## CoCu2Al4, (100)-oriented film, around 12 Å in thickness, indices relative to the ordered structure's axes, outermost Al exchanged for Sn
SCAN+rVV10 results
theoretical band gap: 0.00 eV

## EuIn4, (110) film, about 9 Å thick
HSE06 results
density of electronic states g(E) within roughly 0.2 eV on either side of the Fermi level: 0.378 states/eV per atom
spin polarisation near the Fermi level: -2.75 %
largest atomic spin magnetic moment: 7.033 Bohr magnetons

## KTl4Br5 in Immm
HSE12 results
theoretical largest energy gap near the Fermi level: 3.470 eV
theoretical energy gap between occupied and unoccupied states: 3.470 eV

## PtPd6Ag2(100) surface in C2/m, slab thickness = 4.1 Å
r2SCAN results
WF: 4.58 eV

## WMoS2Se2 in P-6m2, neutral O interstitial, 36-atom cell
TASK results
remark: doubtful: the cells may differ in a second way, such as a distortion that only some of them made, so their differences needn't come from the stated change
theoretical largest energy gap near the Fermi level: 0.247 eV
theoretical energy gap between occupied and unoccupied states: 0.247 eV
lab value: WMoS2Se2 (alloy, P63/mmc): optical gap = 1.74 eV (nanostructure, UV-Vis absorbance)

## CuFeBr2I2 in P1, substitutional S impurity at the I site (site 1 of 2), substitution level 1/8
B3LYP results
theoretical largest energy gap near the Fermi level: 1.548 eV
theoretical energy gap between occupied and unoccupied states: 1.548 eV
net spin magnetisation per cell: 1 Bohr magnetons
largest atomic spin magnetic moment: 3.823 Bohr magnetons

## full-Heusler HfNi2Sn
r2SCAN results
cell parameter a: 6.228 Å
density ρ: 11.40 g/cm3
⟨dNN⟩: 2.697 Å
mean interatomic distance between nickel and its 8 nearest neighbouring atoms: 2.697 Å
lab value: a = 6.237 Å (AlCu2Mn type, powder), density = 11.35 g/cm³ (AlCu2Mn type, powder, X-ray density)

## Nb4Ir5 in I4/mmm
HSE06 results
remark: doubtful: the cell's symmetry or starting geometry may have kept it from a lower structure
enthalpy of formation: -0.64 eV per atom